Computed values

## tetragonal WTeMo2O12 [I4mm, tetragonal], +2% biaxial strain parallel to (001)
GGA-PBE results
remark: doubtful
directional harmonic mean hole mass ⟨1/m_h*⟩⁻¹: 1.659 m_e

## rhombohedral ordered Si0.5Ge0.3Sn0.2 [R3m, rhombohedral]
GFN1-xTB (tight binding) results
lowest ω_opt(Γ) (< 0 if imaginary): 29.12 cm^-1

## Ruddlesden-Popper Sr2HfO4 [I4/mmm]
GGA-PBE results
remark: doubtful: it includes the strain energy of another functional's geometry
ΔH_f: -3.19 eV/atom

## face-centered cubic Ir
TPSS results
density of states within about 0.2 eV of the Fermi energy: 0.923 states/eV per atom
average band velocity magnitude at E_F: 7.861 10⁵ m/s

## Y3GeN3O2 [Fmm2], -0.75% biaxial strain in the (001) plane
r2SCAN meta-GGA results
electron effective mass m*: 0.76 m_e

## Si2GeN4 [P21/m]
DFT-LDA results
cell length a: 7.701 Å
cell parameter along the b axis: 2.950 Å
unit-cell edge length c: 7.732 Å
ρ: 4.021 g/cm³
average nearest-neighbour interatomic distance: 1.740 Å
β (conventional cell): 119.6 deg

## cubic HfPbO3
r2SCAN meta-GGA results
mean atomic volume: 14.1 A^3/atom
measured: HfPbO3 (Pbam): volume = 13.97 Å³/atom (diffraction)

## In2AsSb [P-4m2]
RPBE+D3 results
ΔH_f: -0.17 eV/atom

## hexagonal Al4Ag [P-6m2, hexagonal], +2% biaxial strain parallel to (11-20)
GGA-PBEsol results
mean atomic volume: 16.6 A^3/atom

## orthorhombic MoCr2O9 [Cmmm, orthorhombic]
SevenNet-l3i5 (machine-learned potential) results
mean atomic volume: 14.1 A^3/atom

## triclinic WGaAl5O12 [P1, triclinic]
HSE06@PBE results
calculated minimum direct band gap: 4.856 eV

## trigonal ordered In0.25Ga0.75Te [P3m1, trigonal], +3% biaxial strain parallel to (0001)
PBE+D3(BJ) results
cell length a: 4.253 Å
unit-cell edge length c: 16.61 Å
ρ: 5.326 g/cm³
average nearest-neighbour interatomic distance: 2.651 Å
shortest In–X distance (X in the first shell): 2.624 Å
longest In–neighbour distance in the first coordination sphere: 2.844 Å

## TaGe2Sb [R3m]
RPBE results
mean atomic volume: 21.8 A^3/atom

## CuO [Cmce]
r2SCAN+rVV10 results
ρ: 6.659 g/cm³
average nearest-neighbour interatomic distance: 1.960 Å
cell length a: 3.919 Å
cell parameter along the b axis: 5.166 Å
unit-cell edge length c: 7.838 Å
mean distance d_avg of the 4 nearest atoms from the Cu site: 1.961 Å
measured: CuO (C2/c): density = 6.569 g/cm³ (298 K)

## CdF2, sheet, +3% biaxial strain in its plane
PW91 results
CBM depth below vacuum: 4.88 eV

## tetragonal AlCuRbN2 [P-4m2, tetragonal], -0.5% biaxial strain parallel to (001)
GGA-PBE results
remark: doubtful
out-of-plane strain normal to (001): 0.381 %

## orthorhombic TaBi2SbO8 [Immm, orthorhombic]
AM05 results
calculated electronic band gap: 0.33 eV

## monoclinic HgCd3Mg2Te6 [Cm, monoclinic], under biaxial strain of +3% in the (100) plane, other dimensions fixed
GGA-PBE results
electron effective mass m*: 0.07 m_e

## monoclinic Ta2HfSrO8 [Cm, monoclinic], +0.75% biaxial strain parallel to (001)
GGA-PBEsol results
calculated electronic band gap: 3.19 eV

## rhombohedral HgPbS2 [R3m, rhombohedral]
GGA-PBE results
mean atomic volume: 31.4 A^3/atom

## stannite-type SnZnCu2Se4, under uniaxial strain of -2% in the [001] direction
GGA-PBEsol results
average transverse strain: 0.808 %

## rhombohedral Zn3Mg4O7 [R-3m, rhombohedral]
SevenNet-0 (machine-learned potential) results
lowest ω_opt(Γ) (< 0 if imaginary): 64.65 cm^-1

## hexagonal ordered Ge0.5Si0.5O2 [P63mc, hexagonal]
DFT-LDA results
calculated electronic band gap: 4.27 eV

## bcc Cu
rSCAN results
density of states within about 0.2 eV of the Fermi energy: 0.300 states/eV per atom
average band velocity magnitude at E_F: 11.31 10⁵ m/s